Computed values

Compound & Symmetry & Case & Method & Result & measured \\
\hline
MnSe (manganese selenide) & I$\bar{4}$m2 & ε$_{biax}$ = +2% in the (110) plane & DFT (PBEsol) & largest single-site spin moment (m$_{max}$) 3.789 Bohr magnetons & - \\
WMg & Cmmm & ε$_{biax}$ = +1.5% in the (001) plane & SCAN & average volume per atom 16.8 Å3/atom & unstrained WMg (P2/c): volume 32.58 Å³/atom (diffraction) \\